Calculations on ZrTiZnN (P2/m, No. 10) with PET-OMat-S (machine-learned potential) yield a transverse speed of sound in a polycrystal of 3.452 km/s and an elastic Debye temperature of 463.4 K.
Calculations on LaRhSi3 (I4mm) with r2SCAN-L yield a volume of 18.1 Å³ per atom.
Calculations on Y6C3Se2S (C2/m, No. 12) with mBEEF yield a calculated band gap of 0.31 eV.
With DFT-r2SCAN, we obtain for Ti2Pd2GeSi (R3m) (+2.4% biaxial strain in the (0001) plane, other dimensions held) an energy relative to the unstrained cell of 20.67 meV/atom and a mean in-plane stress, positive in tension of 7.701 GPa.
With DFT (LDA), we obtain for YCrF6 (Fm-3m) a net magnetic moment of 0.38 μB per atom.
Calculations on CaAu3Al2 (P6/mmm) with DFT-r2SCAN yield a lattice constant a of 5.725 Å, a lattice constant c of 4.107 Å, a density of 9.755 g/cm³, a mean distance to the nearest neighbour of 2.748 Å and a mean distance from Au to its 8 nearest neighbours of 2.749 Å.
Calculations on TiSi4C5 (P3m1) with GFN1-xTB (tight binding) yield a mean electron effective mass of 2.23 electron masses.
Calculations on CuGeBi (F-43m, No. 216) with PET-OMat-S (machine-learned potential) yield a lowest optical phonon at the zone centre (negative if imaginary) of 63.65 cm⁻¹.
With DFT-r2SCAN, we obtain for Hf2TiS3 (P-62c, No. 190) a formation energy of -1.69 eV per atom.
Calculations on Ta5Ru (Cmmm) (+4.5% uniaxial strain along [100]) with DFT-r2SCAN yield a lattice constant a of 4.858 Å, a lattice constant b of 13.51 Å, a lattice constant c of 3.189 Å, a density of 15.96 g/cm³, a mean distance to the nearest neighbour of 2.728 Å and a shortest distance from Ru to its first shell of neighbours of 2.695 Å.
Calculations on NbS (niobium(II) sulfide) (P-6m2, No. 187) with MACE-MPA-0 (machine-learned potential) yield a formation energy of -1.00 eV per atom.
With DFT-HSE06, we obtain for θ-TaN (P-6m2) a calculated band gap of 0.00 eV. As measured, TaN (ε, hexagonal, P-62m) has a band gap of 0 eV (a metal, no gap).
Calculations on NiPd5 (P-62m, No. 189) with EAM (force field) yield a bulk modulus of 187 GPa.
Calculations on BaCO3 (barium carbonate) (C2/m, No. 12) with vdW-DF-cx yield a calculated smallest direct gap of 4.350 eV.
With DFT-PBEsol, we obtain for MgScHf (P4/nmm, No. 129) a bulk modulus of 62 GPa.
Calculations on TiSiO4 (titanium orthosilicate) (I4_1/a, No. 88) with DFT-r2SCAN yield a volume of 8.9 Å³ per atom.
With DFT-HSE06, we obtain for GaAl2N3 (Imm2, No. 44) (+2% (001) biaxial strain, out-of-plane dimension fixed) a calculated band gap of 4.30 eV. In experiments on GaAl2N3 (alloy, P63mc), the band gap is 4.87 eV (film, optical transmittance and reflectance).
Calculations on WRu2Zn (Fm-3m, No. 225) with DFT-r2SCAN yield an electron-phonon coupling constant λ of 0.117 and an electrons' mean free path at 300 K of 21.46 nm.
Calculations on In5AlN3As3 (P3m1) with DFT-r2SCAN yield a volume of 20.6 Å³ per atom.
Calculations on Al2B3N5 (R3m) (-2.25% biaxial strain in the (0001) plane, other dimensions held) with HLE17 yield a calculated band gap of 3.57 eV.
With PET-OMAD-S (machine-learned potential), we obtain for Hf2WAl3 (R-3m) (-1.5% uniaxial strain along [0001]) a volume of 17.0 Å³ per atom.
With DFT-PBEsol, we obtain for MgHg2S3 (Cmc2_1, No. 36) an elastic Debye temperature of 191.0 K.
Calculations on Ga2BiSbO8 (Cmmm, No. 65) with DFT-HSE06 yield a formation energy of -1.40 eV per atom.
Calculations on Ta2SiP3 (P-4m2) (on the lattice of Hf2SiP3) with DFT-r2SCAN yield a calculated band gap of 0.00 eV.